Simulation summary

[GLLB-SC] trigonal MoSeTe [P-3m1, #164]: calculated direct gap Eg,dir = 1.442 eV
[PET-OMat-S (machine-learned potential)] rhombohedral Hf3Zr2N5 [R-3m, #166], -1.5% [010] uniaxial strain: E(ε) − E(0) = 2.534 meV atom⁻¹, stress along the uniaxial loading direction (positive for tension) = -4.664 GPa
[DFT (PBEsol)] Bi2SSeTe, free-standing 2D crystal (remark: doubtful): E_vac − E_CBM = 4.70 eV
[DFT (PBEsol)] Ga3YN4 [Amm2]: average electron effective mass = 0.15 m_e
[r2SCAN meta-GGA] AuPb4 [Ccce], on the lattice of AuSn4: mean nearest-neighbor separation = 2.856 Å, average nearest-neighbor distance at the 4-coordinate Pb site = 2.982 Å
[r2SCAN meta-GGA] rhombohedral Pb5C4Ge [R3m, #160] (remark: doubtful: it includes the strain energy of another functional's geometry): formation energy = 1.25 eV per atom
[DFT (PBE)] Mn4Rh2C [Fd-3m]: average volume per atom = 12.4 Å³ per atom
[DFT (PBE)] PbRu2SnO6 [P4/mmm] (remark: doubtful): magnetic moment = 0.35 μB per atom
[PET-OMat-S (machine-learned potential)] orthorhombic PdHg2Zn [Pmm2, #25], (001) in-plane biaxial strain of +1.5%: E(ε) − E(0) = 1.423 meV atom⁻¹, mean in-plane stress σ∥ (positive = tensile) = 0.785 GPa
[HSE06@PBE] orthorhombic In2Al2P3Sb [Amm2, #38], ordered, space group Ima2: calculated electronic band gap = 1.24 eV
[HSE06@PBE] PbSe, free-standing 2D crystal: E_vac − E_CBM = 3.00 eV
[PBE0@PBE] tetragonal GeSi5 [I-4m2, #119], at a pressure of 4 GPa: calculated electronic band gap = 1.62 eV
[DFT (PBE)] tetragonal Mn3S2Se [I-4m2, #119], spin-restricted: electronic DOS in a window of about ±0.4 eV centered on the Fermi energy = 1.113 states/eV per atom, energy relative to the FM-initialized state = 537.1 meV per Mn atom
[DFT (PBEsol)] monoclinic RhCoCu4Al6 [P2/m, #10]: average volume per atom = 13.5 Å³ per atom
[BLYP] C14 TiZn2, (0001) in-plane biaxial strain of +1.5%: calculated electronic band gap = 0.00 eV
[PBE+U] Sr4RuFeO8 [Cmmm]: maximum site-projected spin moment = 4.250 μ_B
[r2SCAN+D4] trigonal Au2Ga2SSe3 [P3m1, #156]: electronic DOS in a window of about ±0.2 eV centered on the Fermi energy = 0.286 states/eV per atom
[PET-OMat-S+D3(BJ) (machine-learned potential)] rhombohedral MnBi2Te4 [R-3m, #166], +4.5% [11-20] uniaxial strain (remark: not the ground state): average volume per atom = 31.0 Å³ per atom; vs measured: unstrained MnBi2Te4 (R-3m): volume 31.69 Å³/atom (diffraction)
[r2SCAN meta-GGA] TaWTe4, free-standing 2D crystal: electronic DOS in a window of about ±0.2 eV centered on the Fermi energy = 0.569 states/eV per atom
[HSE06@PBE] cubic Ba2GaTaO6 [Fm-3m, #225]: calculated electronic band gap = 5.80 eV
[r2SCAN meta-GGA] HgZn3S3Te [Cm], +0.75% uniaxial strain along [001]: E(ε) − E(0) = 0.234 meV atom⁻¹, stress along the uniaxial loading direction (positive for tension) = 0.431 GPa
[DFT (PBE)] NbO2, free-standing 2D crystal, under an in-plane biaxial strain of -0.5%: electronic DOS in a window of about ±0.2 eV centered on the Fermi energy = 0.780 states/eV per atom, E(ε) − E(0) = 1.407 meV atom⁻¹, average in-plane stress σ2D (+ tensile, − compressive) = -1.420 N/m
[r2SCAN meta-GGA] tetragonal Na2TaNbO6 [P4/mmm, #123] (remark: doubtful): direction-averaged hole mass mh (harmonic mean) = 1.652 m_e
[DFT (PBE)] orthorhombic IrWO5 [Amm2, #38]: formation energy = -1.36 eV per atom
[DFT (PBE)] trigonal CoAg2Al [P3m1, #156], at a pressure of 5 GPa: calculated electronic band gap = 0.00 eV
[PBE0@PBE] LiCaAlF6 [P-31c]: calculated electronic band gap = 10.66 eV; vs measured: optical gap 10.7 eV (optical absorption edge)
[DFT (PBE)] orthorhombic HAuO2 [Pnnm, #58], at a pressure of 10 GPa: electronic DOS in a window of about ±0.2 eV centered on the Fermi energy = 0.398 states/eV per atom, ΔH relative to Pmn21 = 3.630 meV atom⁻¹
[DFT (PBEsol)] rhombohedral Bi2FeAlO6 [R3, #146], (0001) in-plane biaxial strain of +2% (remark: not the ground state): maximum site-projected spin moment = 3.915 μ_B, mean in-plane stress σ∥ (positive = tensile) = 6.571 GPa
[DFT (PBEsol)] WN [P63mc], +2% biaxial strain in the (0001) plane: average volume per atom = 11.9 Å³ per atom; vs measured: unstrained WN (P-6m2): volume 10.23 Å³/atom (diffraction)
[PET-OMat-S (machine-learned potential)] orthorhombic Pt2GeSi [Pmc21, #26]: average volume per atom = 16.1 Å³ per atom
[DFT (PBE)] CdHgS2 [P-4m2]: formation energy = -0.38 eV per atom
[HSEsol] RbScO2 [P63/mmc]: calculated electronic band gap = 5.01 eV